First-principles data

CdCl2 (space group P-4m2) / LDA / mean atomic volume: 25.3 A^3/atom [measured: CdCl2 (R-3m): volume 24.94 Å³/atom (diffraction)]
ZrTi₂V₂N₅ (space group Immm) / AM05 / mean atomic volume: 9.6 A^3/atom
hexagonal nickel(II) sulfide / PBE / mean atomic volume: 13.4 A^3/atom [measured: volume 13.71 Å³/atom (300 K, diffraction)]
GeBi₂Te₄ (space group R3m) / rev-vdW-DF2 / mean atomic volume: 32.6 A^3/atom [measured: GeBi2Te4 (R-3m): volume 29.61 Å³/atom (diffraction)]
HfCl4 (space group P2/c) / r2SCAN+D3(BJ) / mean atomic volume: 26.8 A^3/atom [measured: volume 27.35 Å³/atom (diffraction)]
Ti₃CN₂ (space group P3̄m1) / MACE-MPA-0 (machine-learned potential) / mean atomic volume: 9.8 A^3/atom
trigonal tellurium / PET-OMAD-S+D3(BJ) (machine-learned potential) (remark: doubtful) / mean atomic volume: 29.7 A^3/atom [measured: volume 33.94 Å³/atom (diffraction)]
ordered Zn₀.₅Cd₀.₅S₀.₅Se₀.₂₅Te₀.₂₅ (space group Pm) / PET-MAD-S 1.6 (machine-learned potential) / mean atomic volume: 25.3 A^3/atom
Mn₂CoNi (space group P4/mmm) / MEAM (force field) (remark: doubtful: it relaxed to a cell whose proportions differ from the given one's by over 8%) / mean atomic volume: 11.5 A^3/atom
tantalum tetratelluride (space group P4/mcc) / PET-OMat-S (machine-learned potential) / mean atomic volume: 30.0 A^3/atom [measured: TaTe4 (P4cc): volume 28.89 Å³/atom (diffraction)]
TiNbCN (space group C2/m) / r2SCAN / mean atomic volume: 10.4 A^3/atom
CuAu-ordered GaP₀.₅As₀.₅ (space group P4̄m2) / SevenNet-0 (machine-learned potential) / mean atomic volume: 22.1 A^3/atom
ordered Ta₀.₅Nb₀.₅Cr₂C₃ (space group Pmmm) / PBEsol / mean atomic volume: 9.3 A^3/atom
MnPtTe₂ (space group P3̄m1) / PBE / mean atomic volume: 22.3 A^3/atom
silica (space group Pna2₁) / MACE-MPA-0 (machine-learned potential) / mean atomic volume: 15.7 A^3/atom [measured: SiO2 (P3121): volume 12.58 Å³/atom (diffraction)]
ordered Hf₀.₂Zr₀.₂Ti₀.₆N (space group Imm2) / RPBE / mean atomic volume: 10.9 A^3/atom
SnGeSi₁₀ (space group Pm) / PET-MAD-S 1.6 (machine-learned potential) / mean atomic volume: 21.4 A^3/atom
Nb₃MoS₃Se₂Te₃ (space group Pm) / PBE+D3(BJ) / mean atomic volume: 21.3 A^3/atom
YSc₂N₃ (space group P3̄m1) / PBE / mean atomic volume: 12.6 A^3/atom
ZrO2 (space group P42/nmc) / rigid-ion Morse (force field) (remark: doubtful) / mean atomic volume: 11.0 A^3/atom [measured: volume 11.13 Å³/atom (diffraction)]
HfGeW₂O₁₀ (space group Pmm2) / PBE / mean atomic volume: 12.8 A^3/atom
GeBi₂S₂Te₂ (space group R3m) / rev-vdW-DF2 / mean atomic volume: 28.4 A^3/atom
tantalum diselenide (space group P6₃/mmc) / optB88-vdW / mean atomic volume: 23.0 A^3/atom [measured: volume 21.58 Å³/atom (diffraction)]
rhombohedral barium titanate / PBE / mean atomic volume: 13.4 A^3/atom [measured: volume 12.85 Å³/atom (diffraction)]
LiScSe2 (space group R3m) / PET-OMat-S+D3(BJ) (machine-learned potential) / mean atomic volume: 25.3 A^3/atom
PdAuSn8 (space group C222) / PBE / mean atomic volume: 26.1 A^3/atom
Ca₃Ag₃As₂P (space group P6̄2m) / PBEsol / mean atomic volume: 20.1 A^3/atom
CoNiPd2Si8 (space group Pmmm) / PBEsol / mean atomic volume: 14.2 A^3/atom
Sr₂ZrSnO₆ (space group P4/mbm) / r2SCAN / mean atomic volume: 13.6 A^3/atom
CuAl₃ (space group Pm3̄m) / PBEsol / mean atomic volume: 14.8 A^3/atom
scandium oxide (space group P3̄m1) / r2SCAN / mean atomic volume: 11.1 A^3/atom [measured: Sc2O3 (Ia-3): volume 11.80 Å³/atom (diffraction)]
PdPtGe2 (space group Pmn21) / PBEsol / mean atomic volume: 16.0 A^3/atom